crystal  symmetry  system  expt.  method  remark  volume per atom [Å³/atom]
monoclinic ordered RbSi0.5Ge0.5H3  Pm  -  -  r²SCAN  -  18.6
tetragonal ScAu4Zn3  P4/mmm  -  -  PET-OMAD-S (machine-learned potential)  -  16.2
6H-SiC  -  -  volume 10.36 Å³/atom (6-layer polytype, diffraction)  SevenNet-0 (machine-learned potential)  -  10.5
tetragonal LiZn2ScSe4  I-42m  at 1 GPa  -  PBEsol  -  23.3
rhombohedral CsBrF2  R-3m  +0.75% biaxial strain in the (0001) plane  -  AM05  -  25.2
orthorhombic Ni6FeSb  Cmmm  -  -  PET-OMat-S (machine-learned potential)  -  12.0
Sr6As3P  Cm  -  -  PET-MAD-S 1.6 (machine-learned potential)  doubtful: it relaxed to a cell whose proportions differ from the given one's by over 8%  33.0
orthorhombic Rh3Pd3Zn3InGa2  Cmm2  at 2 GPa  -  PBEsol  -  13.9
Co5Pd  P-3m1  at 10 GPa  -  PBEsol  -  10.8
Sr2ScTaO6  I4/m  -  -  r²SCAN  -  13.1
MgCdS2  Pmmn  -  -  PBEsol  -  18.6
orthorhombic ZrTa2NbB4  Pmm2  -  -  PBEsol  -  11.6
hexagonal Ta2InC  P63/mmc  -  -  SevenNet-0 (machine-learned potential)  -  15.8
monoclinic Cu2CdGeS3Te  Cm  -  -  PET-OMat-S (machine-learned potential)  -  22.3
rhombohedral SrLa2HfO6  R3  -  -  r²SCAN  -  15.9
orthorhombic ZrSc  Pmma  1 + 1 superlattice  -  MACE-MPA-0 (machine-learned potential)  -  23.1
tetragonal CaZnSi  I41md  -  -  rVV10  -  21.5
tetragonal Pd2PtCu  P4/mmm  -  -  N12  -  14.1
Li2PtH6  Fm-3m  +3.6% biaxial strain in the (001) plane  -  CHGNet 0.3.0 (machine-learned potential)  -  8.6
rhombohedral Pt2Co3  R-3m  -  -  PBEsol  -  12.6
monoclinic Rb2KInBr4  P2/m  -  -  r²SCAN  -  38.9
rhombohedral ordered Mg0.8Zn0.2Se  R3m  at 1.5 GPa  -  PBEsol  -  24.7
3C-AlN  -  -  AlN (P63mc): volume 10.43 Å³/atom (diffraction)  SOGGA  -  10.4
trigonal MoCo2Au2  P-3m1  -  -  SevenNet-l3i5 (machine-learned potential)  -  14.9
monoclinic BaSrHfS4  P21/m  -  -  r²SCAN  -  29.3
hexagonal Ba2NiCuAs2  P-6m2  -  -  PET-OMat-S (machine-learned potential)  -  25.0
trigonal ordered ZnSe0.5Te0.5  P3m1  -  -  PBEsol  -  25.2
tetragonal PdNi2Ga  P4/mmm  -  -  PBEsol  -  12.2
cubic MgHfRuPt  F-43m  -  -  PET-MAD-S 1.6 (machine-learned potential)  -  16.1
orthorhombic Pd3Cu5  Cmmm  +2.4% uniaxial strain along [001]  -  HSE06  doubtful: it relaxed to a cell whose proportions differ from the given one's by over 8%  13.2
tetragonal CaIn2GaAl  I-4m2  -  -  HSE06  -  24.7
trigonal ordered Hg0.25Mg0.75Se0.75Te0.25  P3m1  -1.2% biaxial strain in the (11-20) plane  -  HSE06  -  28.3